DFT results

Experimentally, unstrained CaF2 (Fm-3m) has a volume of 13.59 Å³/atom (298 K, diffraction). cubic calcium difluoride [No. 225] (-1.5% (110) biaxial strain) was studied in r2SCAN, where its volume equals 13.2 Å³ per atom.
Within HSE06, monoclinic Pb2MgZnS4 [No. 6] is found to have a volume of 27.8 Å³ per atom.
hexagonal MgSc2GeO6 [No. 187] was studied in r2SCAN, where its volume equals 11.2 Å³ per atom.
Within HSE06, orthorhombic Au2GeO3 [No. 44] is found to have a volume of 15.5 Å³ per atom.